Simulation summary

When CaF2 [Fm-3m] (+2.4% biaxial strain in the (001) plane, other dimensions held) is calculated with HSE06@PBE, the computed direct band gap is 9.402 eV. Measurements on unstrained CaF2 (fluorite, Fm-3m) find a smallest direct gap of 11.7 eV (single crystal, Γ15-Γ1 interband transition, above exciton peak, reflection spectra).

When HgMg3S2Se2 [Pmm2] is calculated with DFT (PBEsol), the computed band-gap energy is 1.35 eV.

We ran DFT (PBEsol) on cubic CdAgZn2 [Fm-3m] and found that its D_calc is 9.102 g cm⁻³, its average distance from each atom to its closest neighbor is 2.750 Å, its unit cell dimension a is 6.351 Å and its mean Cd-site bond distance (CN = 8) is 2.750 Å.

We ran DFT (PBE) on rhombohedral MgCdSe2 [R3m] (biaxially strained by +1% in the (10-10) plane) and found that its strain energy is 1.172 meV/atom and its half-trace of the in-plane stress tensor (compression negative) is 0.662 GPa.

We ran DFT (PBE) on hexagonal WSSe [P-6m2] (biaxially strained by +4.5% in the (0001) plane) and found that its computed band-gap energy is 0.19 eV. Experimentally, WSSe (P3m1) has an optical gap of 1.89 eV (film, 1 layer, 4 K, reflectance contrast and photoluminescence).

When InBNP [P3m1] (on the lattice of GaBNP) is calculated with DFT (PBEsol), the computed band-gap energy is 0.25 eV.

When rhombohedral InAl6P2Sb5 [R3m] (constrained to the InGa6P2Sb5 lattice) is calculated with DFT (PBEsol), the average distance from each atom to its closest neighbor is 2.547 Å and the mean Al-site bond distance (CN = 4) is 2.577 Å.

We ran SCAN on monoclinic PtPdAuCd [P2/m] and found that its DOS within ~0.2 eV of EF is 0.468 states/eV per atom and its average vF is 6.121 10⁵ m/s.

We ran DFT (PBE) on hexagonal LaNiLi [P-62m] and found that its volume is 20.8 Å³/atom.

We ran GW (G0W0@PBE) on InAlN2 [P3m1] (+2% biaxial strain in the (0001) plane) and found that its computed direct band gap is 1.725 eV. In the lab, Al0.5In0.5N (alloy, wurtzite, P63mc) shows an optical gap of 2.56 eV (film, sputtered on sapphire, degenerate n-type 10^20-10^21 cm-3, Burstein-Moss shifted).

When TaNbC2 [P-6m2] is calculated with rSCAN, the computed band-gap energy is 0.00 eV.

When Ti3AlN [Pm-3m] (at 3 GPa) is calculated with DFT-LDA, the volume is 13.1 Å³/atom.

We ran r2SCAN meta-GGA on a 2D sheet of Pd2SeTe and found that its E_form is -0.16 eV/atom.

When beta-Si3N4 [P63/m] (+1.6% biaxial strain in the (0001) plane, other dimensions held) is calculated with DFT (PBEsol), the static dielectric constant is 8.3. When unstrained Si3N4 (P63/m) is measured, the static permittivity is 7.9 (ceramic, hot-pressed, at 10 GHz).

We ran PET-OMat-S (machine-learned potential) on NbMoN2 [P-6m2] and found that its C44 is 184.0 GPa.

We ran MACE-MPA-0 (machine-learned potential) on trigonal Zn6S5Te [P3m1] and found that its Hill shear modulus is 26.04 GPa, its aggregate Young's modulus Y (VRH) is 68.38 GPa, its C11 is 96.22 GPa, its C12 is 46.48 GPa, its C13 is 35.90 GPa and its C33 is 120.9 GPa.

When In3GaTe4 [Cmmm] is calculated with DFT (PBEsol), the unit cell dimension a is 8.554 Å, the b is 12.16 Å, the lattice constant c is 4.319 Å, the D_calc is 6.837 g cm⁻³ and the average distance from each atom to its closest neighbor is 3.019 Å.

We ran DFT-LDA on KRbCr2O3 [R-3m] (at 3 GPa) and found that its DOS within ~0.2 eV of EF is 0.797 states/eV per atom, its DOS spin polarization near EF is 52.17 % and its max. atomic spin moment ms is 3.188 μ_B.

We ran DFT (PBEsol) on hexagonal GaPb [P63/mmc] and found that its in-plane ρλ product is 11.39 10⁻¹⁶ Ω m² and its (ρλ)_c is 11.09 10⁻¹⁶ Ω m².

We ran PBEsol+SOC on orthorhombic PbGe9 [Imm2] (-1.5% [100] uniaxial strain) and found that its DOS within ~0.2 eV of EF is 0.085 states/eV per atom.

We ran BLYP+D3 on Zn5C2Te [P-62m] (-2% biaxial strain in the (0001) plane) and found that its volume is 16.3 Å³/atom.

We ran PET-OMat-S (machine-learned potential) on β-tridymite SiO2 [P63/mmc] and found that its volume is 17.3 Å³/atom. Experimentally, it has a volume of 15.23 Å³/atom (diffraction).

When orthorhombic TaNb3N4 [Pmm2] ((001) biaxial strain, ε∥ = +4.5%, ε⊥ = 0) is calculated with PET-OMat-S (machine-learned potential) (remark: without LO-TO splitting), the highest phonon wavenumber at q = 0 (without LO–TO splitting) is 560 cm-1.

When rocksalt SiC is calculated with DFT (PBEsol), the DOS within ~0.2 eV of EF is 0.138 states/eV per atom and the average vF is 5.172 10⁵ m/s.

When hexagonal CuIr [P-6m2] is calculated with DFT (PBEsol), the C33 is 395.2 GPa, the C44 is 61.91 GPa, the intraband plasma frequency ωp (isotropic average) is 6.095 eV, the basal-plane Drude plasma energy ħω_p is 6.758 eV, the ⟨ρλ⟩ (orientational average) is 6.307 10⁻¹⁶ Ω m² and the in-plane ρλ product is 5.843 10⁻¹⁶ Ω m².

When GaP is calculated with r2SCAN meta-GGA (remark: without LO-TO splitting), the highest phonon wavenumber at q = 0 (without LO–TO splitting) is 362 cm-1. Experiment gives it a highest zone-centre phonon of 366 cm⁻¹ (300 K, infrared reflectivity).

We ran DFT (PBE) on tetragonal Sr2Co2O5 [P4/mmm] (AFM stacking of FM (100) layers) and found that its D_calc is 5.426 g cm⁻³ and its average distance from each atom to its closest neighbor is 2.015 Å.

We ran PET-OMat-S (machine-learned potential) on rhombohedral InGaNSb [R3m] and found that its softest optical mode frequency at q = 0 (negative if unstable) is 56.73 cm-1.

When tetragonal HfSn3O8 [I-42m] (at a pressure of 7.5 GPa) is calculated with PET-MAD-S 1.6 (machine-learned potential), the volume is 10.9 Å³/atom.

We ran TPSS on tetragonal MoH [P42/mmc] and found that its volume is 9.5 Å³/atom.

We ran RPBE on Li4C2PN3 [Amm2] (-1.2% uniaxial strain along [001]) and found that its computed band-gap energy is 2.50 eV.

We ran HSE03 on SrPbTi2O6 [P4/mmm] (+1% biaxial strain in the (001) plane) and found that its computed direct band gap is 3.009 eV.